[PBE0] GaBAs₂ [P4̄m2], pressure: 4 GPa: calculated electronic band gap = 1.64 eV
[PET-OMAD-S (machine-learned potential)] MoSi₃C₄ [P3m1]: Hill-averaged shear modulus GH = 106.6 GPa, Young's modulus E in the Hill approximation = 274.5 GPa, elastic tensor component C11 = 388.0 GPa, elastic tensor component C12 = 123.3 GPa, elastic tensor component C13 = 108.5 GPa, elastic tensor component C33 = 489.9 GPa
[revPBE] Mn₃Ga [Pm3̄n], ε_[111] = +1%, uniaxial: density of states N(E) averaged over approximately EF ± 0.2 eV = 1.505 states/eV per atom, electron spin polarization in an energy window around EF = 41.59 %, largest single-site spin moment (m_max) = 0.882 μ_B; vs measured: unstrained Mn3Ga (I4/mmm): ordered moment = 2 μB (powder, for Mn, neutron diffraction)
[EAM (force field)] Al₂Cu [P4/mmm]: energy difference ΔE with respect to the Fm3̄m phase = -14.44 meV/atom
[DFT-PBEsol] AlYO₃ [P3m1], pressure: 10 GPa: electron effective mass m* = 0.39 mₑ
[PET-OMat-S+D3(BJ) (machine-learned potential)] ZnZrI6 [R3]: B0 = 13 GPa
[DFT-PBEsol] PdCuNiSn [F4̄3m], pressure: 5 GPa: density of states N(E) averaged over approximately EF ± 0.2 eV = 0.474 states/eV per atom, ⟨vF⟩ = 7.353 10⁵ m/s
[DFT-PBEsol] IrCo₅ [Cmmm], ε_[100] = -2%, uniaxial: volume = 11.0 Å3/atom
[DFT-PBEsol] Bi₄NO₄Cl [C2/m]: volume = 17.5 Å3/atom
[DFT-PBEsol] In₂Ga₃Sb₅ [R3m] (remark: doubtful): density of states N(E) averaged over approximately EF ± 0.2 eV = 0.027 states/eV per atom
[SevenNet-0 (machine-learned potential)] ScAlO₃ [I4/mcm]: volume = 9.7 Å3/atom; vs measured: ScAlO3 (Pnma): volume = 9.30 Å³/atom (293 K, diffraction)
[PBE+U] BeGdZn12 [Fm-3c]: volume = 15.4 Å3/atom
[SevenNet-0 (machine-learned potential)] CSi7 [P-4m2]: B0 = 99 GPa
[DFT-r2SCAN] Ca₄In₂Mn₂O₁₁ [P4/mmm] (remark: not the ground state; doubtful: it includes the strain energy of another functional's geometry): ΔEf = -2.29 eV per atom
[PBE+U] Cd₃RhCrO₆ [R3̄c]: ΔEf = -1.44 eV per atom
[DFT-PBEsol] MoTe2, sheet: density of states N(E) averaged over approximately EF ± 0.2 eV = 0.246 states/eV per atom